DFT results

| compound | symmetry | case | theory | remark | net magnetization [Bohr magnetons per atom] | measured |
|---|---|---|---|---|---|---|
| niobium tungsten titanium carbide NbW4TiC6 | P-6m2, no. 187 | - | PBEsol+SOC | - | 0.04 | - |
| iron germanide Fe3Ge | Pm-3m, no. 221 | -2% [111] uniaxial strain | r2SCAN+SOC | - | 1.95 | unstrained Fe3Ge (cubic L1_2 (ε1), Pm-3m): saturation moment per atom 1.65 μB (0 K) |
| cerium copper germanide CeCuGe | P63/mmc, no. 194 | biaxially strained by -0.8% in the (0001) plane | GGA-PBEsol | - | 0.31 | unstrained CeCuGe (P63/mmc): saturation moment per atom 0.4 μB (powder, 4.2 K, magnetization to 35 T extrapolated to zero field) |
| intermetallic FeMoAl | P-3m1, no. 164 | - | LAK | not the ground state; doubtful | 0.66 | - |